Computed values

Nb3In (space group Cmmm) | optB86b-vdW | V/N 18.8 Å3/atom; vs expt.: Nb3In (Pm-3n): volume = 18.64 Å³/atom (diffraction)
Sr2Sn3O8 (space group C2/m) | MACE-MPA-0 (machine-learned potential) | V/N 15.4 Å3/atom
Cs2SiCl6 (space group #225) | GGA-PBEsol | V/N 28.9 Å3/atom
Ag2CuAuGa8 (space group #139) | r²SCAN | V/N 18.3 Å3/atom
V2PdAgS4 (space group #164) | r2SCAN+SOC | V/N 16.5 Å3/atom
Sc4Pb3Ge (space group #8) | PET-OMAD-S (machine-learned potential) | V/N 23.0 Å3/atom
Ag2ZnSnTe4 (space group I-4) | HSE | V/N 32.4 Å3/atom
HgPbS2 (space group #115), at 1 GPa | DFT-LDA | V/N 28.2 Å3/atom
MgRh2Si (space group #123) | GGA-PBEsol | V/N 13.6 Å3/atom
Nb3CON (space group Imm2) | HISS | V/N 11.4 Å3/atom
Cs3RbCu2P2 (space group #6) | GGA-PBEsol | V/N 30.5 Å3/atom
WNb2Al (space group #123) | HSE | V/N 16.8 Å3/atom